Simulation summary

* Li3AgCl3Br (I4mm, no. 107), -2% [110] uniaxial strain: PBE+D3 mean atomic volume 19.2 Å³/atom
* AgCuCl2 (P3m1), at 2 GPa: GFN1-xTB (tight binding) lowest ω_opt(Γ) (< 0 if imaginary) 35.17 cm-1
* α-SnS (Pnma): rev-vdW-DF2 calculated VBM–CBM gap 0.80 eV [experimental value: band gap = 1.07 eV]
* ordered Al0.25In0.75As (P-43m, no. 215): r2SCAN mean atomic volume 26.9 Å³/atom
* Na2Bi2S3Se (Imm2), -1.6% uniaxial strain along [001]: LDA elastic strain energy 1.763 meV atom⁻¹, uniaxial normal stress (compression negative) -1.559 GPa
* CoCu3 (C2/m, no. 12): LDA electronic DOS in a window of about ±0.2 eV centered on the Fermi energy 0.833 states/eV per atom, ⟨vF⟩ 3.002 10⁵ m/s, spin polarization P close to the Fermi level -57.01 %, highest spin magnetic moment among all atomic sites 1.403 μ_B
* MoSSe, 2D sheet, biaxial in-plane strain ε = +1%: HSE06@PBE calculated direct gap Eg,dir 1.907 eV
* InAlO3 (R32, no. 155), biaxial ε∥ = -1%, (10-10) plane: PET-MAD-S 1.6 (machine-learned potential) elastic strain energy 2.180 meV atom⁻¹, avg. in-plane stress (+ = tension) -3.446 GPa
* ZrVN2 (R-3m): PET-OMat-S (machine-learned potential) compression modulus 225 GPa
* columbite-type stannic oxide: r²SCAN+rVV10 mean atomic volume 11.8 Å³/atom [experimental value: SnO2 (P42/mnm): volume = 11.97 Å³/atom (diffraction)]
* hexagonal GST-225 (P-3m1, no. 164), +2% [1-100] uniaxial strain: vdW-DF-C09 (remark: doubtful: the gap is so narrow that the bands may be crossed or inverted) calculated direct gap Eg,dir 0.141 eV [experimental value: unstrained Ge2Sb2Te5 (hexagonal, P-3m1): optical gap = 0.5 eV]
* AlBP2 (P3m1, no. 156): r2SCAN electronic DOS in a window of about ±0.2 eV centered on the Fermi energy 0.274 states/eV per atom
* ordered NaCl0.8Br0.2 (I4/mmm, no. 139), at the lattice parameters of Ag5Cl4Br: PET-OMat-S (machine-learned potential) (remark: without LO-TO splitting) maximum zone-center phonon frequency (no LO-TO splitting) 238 cm-1
* WReTe4 (P-6m2, no. 187), pressurized to 0.5 GPa: r²SCAN+rVV10 electronic DOS in a window of about ±0.2 eV centered on the Fermi energy 0.301 states/eV per atom, spin polarization P close to the Fermi level 78.57 %, highest spin magnetic moment among all atomic sites 1.024 μ_B
* TiPtNi2Si4 (Pm, no. 6), +1.5% [001] uniaxial strain: PBEsol cell parameter a 5.636 Å, length of lattice vector b 3.034 Å, lattice parameter c 6.258 Å, crystal density 7.337 g/cm^3, avg. NN distance rNN 2.368 Å, minimum first-shell distance around Ni 2.316 Å
* CdZn2S2Se (P3m1, no. 156): WC average electron effective mass 0.11 m_e